[MACE-MPA-0 (machine-learned potential)] Ga1 In1 P1 Sb1 [R3m, No. 160], -1.5% biaxial strain in the (0001) plane: atomic volume = 27.4 Å³ per atom
[LAK] ordered Zr0.75Ti0.25N [R-3m, No. 166]: atomic volume = 11.8 Å³ per atom
[PBE+U] Gd3PtAu2In intermetallic [Pnma, No. 62]: atomic volume = 23.9 Å³ per atom
[GFN1-xTB (tight binding)] Al1 B5 N6 [P31m, No. 157]: atomic volume = 6.7 Å³ per atom
[GFN1-xTB (tight binding)] B4 N3 P1 [Imm2, No. 44]: atomic volume = 10.2 Å³ per atom
[PET-OMat-S (machine-learned potential)] hafnium tungsten oxide (HfWO5) [I4mm, No. 107]: atomic volume = 19.8 Å³ per atom
[DFT (PBE)] zirconium nitride (Zr3N4) [I-43d, No. 220]: atomic volume = 16.1 Å³ per atom
[LAK] In2PAs [R3m], +3% uniaxial strain along [11-20]: atomic volume = 28.7 Å³ per atom
[DFT-LDA] Ge1 Sc2 Se2 Te2 [Imm2, No. 44]: atomic volume = 24.8 Å³ per atom
[AM05] strontium ruthenium tin oxide (Sr2RuSnO6) [P4/mmm, No. 123] (remark: doubtful): atomic volume = 12.9 Å³ per atom
[PBE+U] Mn2Sb2O7 [Fd-3m]: atomic volume = 12.4 Å³ per atom; vs observed: Mn2Sb2O7 (P3121): volume = 11.80 Å³/atom (diffraction)
[DFT (r2SCAN)] indium aluminum nitride (In2AlN3) [P-3m1, No. 164], at 8 GPa: atomic volume = 10.8 Å³ per atom
[PET-OMat-S (machine-learned potential)] calcium titanium cadmium antimonide (CaTiCd4Sb4) [P2/m, No. 10], -1.2% uniaxial strain along [010]: atomic volume = 27.5 Å³ per atom
[DFT (PBE)] In5N3As2 [I-4m2]: atomic volume = 20.8 Å³ per atom
[DFT (PBE)] SrLaZnTaO6 [F-43m]: atomic volume = 13.2 Å³ per atom
[rigid-ion Morse (force field)] Ge3SiO8 [P2/m]: atomic volume = 9.1 Å³ per atom
[DFT (r2SCAN)] Co3S4 [Fd-3m], +1.6% uniaxial strain along [001]: atomic volume = 14.2 Å³ per atom; vs observed: unstrained Co3S4 (Fd-3m): volume = 14.84 Å³/atom (diffraction)
[DFT (PBE)] tin phosphide (SnP3) [R-3m, No. 166], +1.5% uniaxial strain along [0001]: atomic volume = 21.8 Å³ per atom; vs observed: unstrained SnP3 (R-3m): volume = 20.65 Å³/atom (diffraction)
[DFT (r2SCAN)] zirconium niobium molybdenum nitride (Zr3NbMo2N6) [Cm, No. 8]: atomic volume = 11.5 Å³ per atom
[DFT-LDA] rhombohedral graphite (C) [R-3m, No. 166], started as C2/m: atomic volume = 8.4 Å³ per atom; vs observed: volume = 8.74 Å³/atom (diffraction)
[PET-MAD-S 1.6 (machine-learned potential)] WGa3 intermetallic [I4/mmm, No. 139]: atomic volume = 14.9 Å³ per atom
[MACE-MPA-0 (machine-learned potential)] InGa2As2Sb [P3m1]: atomic volume = 27.9 Å³ per atom
[DFT (PBE)] lithium silver antimonide (Li2AgSb) [Cmcm, No. 63], +2.4% biaxial strain in the (001) plane: atomic volume = 21.5 Å³ per atom; vs observed: unstrained Li2AgSb (F-43m): volume = 17.83 Å³/atom (diffraction)
[GFN1-xTB (tight binding)] ordered AlP0.5As0.5 [P-4m2, No. 115], +1.2% biaxial strain in the (001) plane: atomic volume = 21.7 Å³ per atom